Simulation summary

wolframite-type magnesium tungsten oxide (P2/c, no. 13) | PBE0@PBE | calculated electronic band gap: 5.85 eV; vs experiment: band gap 4.06 eV (wolframite, monoclinic)
O2SSeTe2 (Pm, no. 6) | HSE06+D3 | density: 5.384 g/cm^3 | mean NN distance: 2.121 angstrom | average bond length from Se to its 2 closest atoms: 2.595 angstrom | average bond length from S to its 2 closest atoms: 2.487 angstrom